Calculated properties

Task: estimate the DFT-r2SCAN result for Ni₃CuZn₄ in I4/mmm, tetragonal.
Answer: formation energy -0.2 eV atom⁻¹

Task: estimate the DFT-r2SCAN result for TiBH in R3̄m, rhombohedral.
Answer: density ρ 4.23 g/cm3, decomposition energy (negative if stable) 10 meV atom⁻¹, cohesive energy per atom 5.22 eV atom⁻¹ and DOS at the Fermi level 0.18 per eV per atom

Q: What does DFT-r2SCAN give for CaI3(SCN) in Pmn21?
A: The density ρ is 3.57 g/cm3, the decomposition energy (negative if stable) is 192 meV atom⁻¹ and the cohesive energy per atom is 3.64 eV atom⁻¹.

Q: What does DFT-r2SCAN give for ScP3O9 in R3?
A: The magnetization M is 0.0 μB/atom.

Q: What does DFT-HSE06 give for LiY3SiS7 in P63?
A: The calculated minimum direct energy gap is 3.23 eV.

Task: estimate the r²SCAN+rVV10 result for LiCaSb in Pnma, orthorhombic.
Answer: electron DOS mass 0.92 m0, electron effective mass in the lightest direction 0.26 m0, largest principal value of the conduction-band effective mass tensor 1.08 m0, energy of the next band above the CBM at the same k-point, relative to the CBM 0.59 eV, hole DOS mass 0.35 m0 and smallest principal effective mass of holes 0.15 m0

Q: What does a Pourbaix diagram (r²SCAN, with tabulated energies of ions and oxides) give for half-Heusler MgPtSb (pH: 7)?
A: The Gibbs free energy relative to the stable Pourbaix phases at 1.23 V and pH 7 is 3.34 eV atom⁻¹, the dissolved plus gaseous atom fraction on an O- and H-free basis (pH = 7, E = 1.23 V) is 17 % and the V(O-containing solid products)/V(parent) at pH 7, E = 1.23 V is 1.3.

Q: What does DFT-PBEsol give for SrZn2 in P6/mmm (wavelength: 633, thickness: 10)?
A: The lowest plasma energy ħω_p over all polarisations is 5.31 eV, the optical reflectivity at a wavelength of 633 nm is 68 %, the plasmonic figure of merit −ε′/ε″ at 633 nm is 1.59, the CIELAB L* is 86, the a* (redness/greenness) is -4 and the b* is 8.

Task: estimate the DFT-HSE06 result for frohbergite (FeTe₂).
Answer: calculated minimum direct energy gap 1.47 eV

Task: estimate the the Wannier-Mott model (on r²SCAN's masses and permittivity) result for TlCl in Cmcm.
Answer: exciton radius in the hydrogenic Wannier-Mott model 13.2 Å and Wannier-Mott exciton binding energy 0.115 eV

Q: What does a learned potential, harmonic, on a structure that the potential relaxed and DFT didn't give for Na₂LiBeF₅ in P4/nmm, tetragonal (element: Li)?
A: The lowest Γ-point optical phonon frequency from a machine-learned potential (negative if imaginary) is 89 cm⁻¹, the ω_max(Γ) (MLIP, no LO-TO splitting) is 871 cm⁻¹, the lowest phonon frequency at cell-doubling wavevectors from a machine-learning potential (negative if imaginary) is 53 cm⁻¹, the MLIP minimum phonon frequency ω_min (negative if imaginary, otherwise 0) is 0 cm⁻¹, the highest phonon wavenumber calculated with a machine-learning force field is 949 cm⁻¹ and the mean phonon frequency ⟨ω⟩ (MLIP) is 330 cm⁻¹.

Task: estimate the DFT-r2SCAN result for BaMg(CO₃)₂ in R3̄m, rhombohedral.
Answer: density ρ 3.86 g/cm3 and cohesive energy per atom 5.93 eV atom⁻¹
Experimentally, BaMg(CO3)2 (norsethite) has a density of 3.837 g/cm³.

Task: estimate the r²SCAN, of the electrons alone, at long wavelengths result for GeBr₂ in P3̄m1, trigonal.
Answer: refractive index anisotropy (Δn) 0.469 and refr. index 2.369

Task: estimate the DFT-r2SCAN result for PbInNbS₂ in R3m, rhombohedral.
Answer: calculated electronic band gap 0.0 eV

Task: estimate the Boltzmann equation in PET-MAD, on a structure that the potential relaxed and DFT didn't result for BaHgTe2 in Pnma (temperature: 300).
Answer: relative weight of the Wigner coherence term in κ_lat at 300 K (BTE with an ML interatomic potential) 14 %, 4-phonon scattering normalised by total scattering for heat-transporting modes at 300 K (phonon Boltzmann equation, MLFF) 12 % and Λ50 at 300 K (phonon BTE, MLIP) 8.5 nm

Q: What does DFT-r2SCAN give for TlPbBr₃ in Cmcm, orthorhombic?
A: The ε_inf is 4.95.